First-principles data

Task: estimate the PBEsol result for Cs$_{2}$LiNF$_{6}$ (Fm$\bar{3}$m, #225).
Answer: volume 15 Å³ per atom

Q: What does HSE06 give for GdAgOTe (P4/nmm, #129)?
A: The formation energy is -2.0 eV per atom.

Q: What does MS0 give for ZrVMoGa$_{4}$ (I$\bar{4}$m2, #119) (remark: doubtful: it includes the strain energy of another functional's geometry)?
A: The formation energy is -0.5 eV per atom.

Task: estimate the BEEF-vdW result for HfZrTi$_{2}$Pd$_{2}$ (I4/mmm, #139) (I4/mmm order with 80% unlike pairs).
Answer: density of states within about 0.4 eV of the Fermi energy 0.790 states/eV per atom

Task: estimate the HSE06 result for ZrTi2Pd5 (Imm2).
Answer: calculated band-gap energy 0.0 eV

Q: What does PET-OMat-S (machine-learned potential) give for Sn2GeTeSe3 (P1) (P1 order with 46% unlike pairs)?
A: The isotropic aggregate V$_{S}$ is 1.375 km s⁻¹ and the Debye temperature from elastic constants is 150.3 K.

Task: estimate the r²SCAN result for In$_{3}$GaAl$_{4}$SbAs$_{7}$ (Pm, #6) (+2.4% biaxial strain in the (100) plane).
Answer: calculated E$_{g}$^dir 0.389 eV

Q: What does r²SCAN give for Sn2TiGe3Se12 (P1)?
A: The formation energy is -0.4 eV per atom.

Task: estimate the RPA@r2SCAN result for Cd$_{3}$BN$_{3}$ (P4/mmm, #123) (remark: doubtful: it includes the strain energy of another functional's geometry).
Answer: formation energy 0.1 eV per atom

Q: What does WC give for Nb$_{3}$Au$_{5}$ (P4/mmm, #123)?
A: The density of states within about 0.2 eV of the Fermi energy is 0.829 states/eV per atom.

Q: What does PET-OMat-S (machine-learned potential) give for Hf$_{2}$TiTaO$_{8}$ (C2/m, #12)?
A: The bulk modulus B$_{0}$ is 209 GPa.

Q: What does rVV10 give for Ti$_{4}$Se$_{6}$TeS (P1, #1) (on the lattice of Mo4Se6TeS)?
A: The density of states within about 0.4 eV of the Fermi energy is 0.380 states/eV per atom.

Task: estimate the PET-OMat-S (machine-learned potential) result for In$_{7}$GaAs$_{4}$Sb$_{4}$ (Pm, #6).
Answer: formation energy -0.2 eV per atom

Experiment gives unstrained Ni2CuSn (Fm-3m) a volume of 13.05 Å³/atom (diffraction).
Q: What does r2SCAN+SOC give for Ni$_{2}$CuSn (Fm$\bar{3}$m, #225) (-2% biaxial strain in the (111) plane)?
A: The volume is 13 Å³ per atom.

Q: What does PBEsol give for Ag$_{3}$Cd$_{2}$BiO$_{6}$ (C2/m, #12)?
A: The formation energy is -0.7 eV per atom.

Task: estimate the optB88-vdW result for Sr$_{2}$WTiO$_{6}$ (C2/m, #12) (-2.4% uniaxial strain along [100]).
Answer: density of states within about 0.2 eV of the Fermi energy 0.281 states/eV per atom

Q: What does HSE06 give for HfAgZn2 (Fm-3m)?
A: The density of states within about 0.2 eV of the Fermi energy is 0.409 states/eV per atom, the Fermi velocity averaged over the Fermi surface is 5.833 10⁵ m/s, the G$_{VRH}$ is 39.82 GPa, the Hill Young's modulus E$_{H}$ is 106.3 GPa, the elastic stiffness coefficient c$_{11}$ is 135.3 GPa and the elastic stiffness coefficient c$_{12}$ is 92.61 GPa.

Q: What does PBEsol give for Sc$_{2}$Ni$_{9}$Ga (P4/mmm, #123) (+2.4% biaxial strain in the (001) plane)?
A: The lattice constant a is 3.721 Å, the ρ$_{calc}$ is 7.962 g/cm³, the mean distance to the closest neighbouring atom is 2.514 Å, the shortest Ni nearest-neighbour distance is 2.449 Å and the longest Ni–X distance (X = first-shell neighbor) is 2.631 Å.

Q: What does r²SCAN give for V2GeO6 (C2/m) (spins alternating (010) planes)?
A: The magnetic moment per atom is 0.0 Bohr magnetons per atom.

Q: What does r²SCAN give for Co$_{7}$Ni (P$\bar{6}$m2, #187) (on the lattice of Co7Pd)?
A: The mean distance to the closest neighbouring atom is 2.503 Å and the mean bond length between the Ni site and its 12 nearest neighbours is 2.519 Å.

As measured, TiO2 (anatase, I41/amd) has a hole mass of 0.8 m_e (298 K).
Task: estimate the mBJ result for brookite (TiO$_{2}$).
Answer: directionally averaged hole effective mass (harmonic mean) 1.855 m₀

Q: What does HISS+SOC give for C2Br3N (P21/c) (at 1.5 GPa)?
A: The calculated E$_{g}$^dir is 5.062 eV.

Task: estimate the WC result for RuZn$_{7}$ (Fm$\bar{3}$m, #225).
Answer: density of states within about 0.2 eV of the Fermi energy 0.487 states/eV per atom

Task: estimate the r²SCAN result for BaCaGeS4 (P21/m).
Answer: shortest Ca nearest-neighbour distance 2.850 Å and longest Ca–X distance (X = first-shell neighbor) 2.988 Å

Q: What does r²SCAN give for LaY$_{2}$Co$_{4}$Ga$_{2}$ (C2/m, #12) (+2.25% uniaxial strain along [001], other dimensions held)?
A: The density of states within about 0.2 eV of the Fermi energy is 0.640 states/eV per atom, the spin polarization ratio near the Fermi energy is -19.79 % and the maximum local spin moment is 1.550 Bohr magnetons.

Q: What does PBEsol give for Cs$_{2}$LiRhF$_{6}$ (P$\bar{3}$m1, #164) (+2% uniaxial strain along [11-20], other dimensions held)?
A: The calculated E$_{g}$^dir is 2.205 eV.

Q: What does PBEsol give for NaAc$_{2}$RuSe$_{6}$ (Fm$\bar{3}$m, #225) (remark: not the ground state)?
A: The magnetic moment per atom is 0.2 Bohr magnetons per atom.

Task: estimate the PBEsol result for KNbS$_{3}$ (Amm2, #38).
Answer: G$_{VRH}$ 18.69 GPa, Hill Young's modulus E$_{H}$ 49.39 GPa, Voigt-Reuss-Hill Poisson ratio ν$_{VRH}$ 0.322, longitudinal wave speed c$_{L}$ in a polycrystal 4.665 km s⁻¹, isotropic aggregate V$_{S}$ 2.393 km s⁻¹ and Debye temperature from elastic constants 279.7 K

Task: estimate the r2SCAN+rVV10+SOC result for BaAgCuAs$_{2}$ (P4/nmm, #129).
Answer: density of states within about 0.2 eV of the Fermi energy 0.420 states/eV per atom

Q: What does GFN1-xTB (tight binding) give for WCu7 (Fm-3m)?
A: The bulk modulus B$_{0}$ is 87 GPa.

Task: estimate the HSE06 result for Ir3Co4 (R3m) (-1% uniaxial strain along [1-100]).
Answer: density of states within about 0.2 eV of the Fermi energy 0.407 states/eV per atom, spin polarization ratio near the Fermi energy -4.00 % and maximum local spin moment 2.235 Bohr magnetons

Q: What does PBEsol give for Zr$_{3}$Co$_{2}$Cu$_{3}$ (P$\bar{6}$2m, #189) (-0.75% uniaxial strain along [0001])?
A: The calculated band-gap energy is 0.0 eV.